Relaxed structures from a DFT study of α-Ga2O3 (R-3c) with Ta on 6.25% of the Ga sites (2.6×10²¹ cm⁻³); periodic array of neutral dopants, at the undoped r2SCAN lattice

They can include metastable forms, forms that only their symmetry keeps from distorting, and reference structures, such as a clean host or a free molecule. Many lattices were held, and may come from another functional.

A doped cell (Ga15TaO24, net moment 1.7 μB), relaxed in r2SCAN on the undoped crystal's lattice:
{"group": "R3", "cell": {"a": 9.971, "c": 13.444}, "sites": [["Ga", "3a", 0, 0, 0.1447], ["Ga", "3a", 0, 0, 0.3542], ["Ga", "3a", 0, 0, 0.6381], ["Ga", "9b", 0.0019, 0.5007, 0.8558], ["Ga", "9b", 0.0057, 0.5035, 0.1447], ["Ga", "9b", 0.1654, 0.3338, 0.6892], ["Ga", "9b", 0.1674, 0.83, 0.9796], ["O", "9b", 0.0009, 0.151, 0.2504], ["O", "9b", 0.0135, 0.18, 0.5826], ["O", "9b", 0.0146, 0.3345, 0.0854], ["O", "9b", 0.0152, 0.8337, 0.0831], ["O", "9b", 0.0156, 0.6815, 0.5821], ["O", "9b", 0.1568, 0.1538, 0.7469], ["O", "9b", 0.1574, 0.4762, 0.5876], ["O", "9b", 0.1688, 0.6835, 0.0831], ["Ta", "3a", 0, 0, 0.8543]]}
